First-principles data

HSE gives AuBr (space group P42/ncm) a calculated E_gap of 2.16 eV.

GGA-PBE predicts that VNbO4 (space group Cmmm, #65) (-4.5% uniaxial strain along [100]) has a calculated E_gap of 0.00 eV.

revTPSS predicts that SrCaHfNbO6 (space group F-43m, #216) has a calculated E_gap of 0.00 eV.

When In0.5Ga0.5N (alloy, wurtzite, P63mc) is measured, the band gap is 1.75 eV (film, 295 K, optical absorption). GW (G₀W₀@PBE) predicts that InGaN2 (space group P3m1, #156) has a calculated E_gap of 1.01 eV.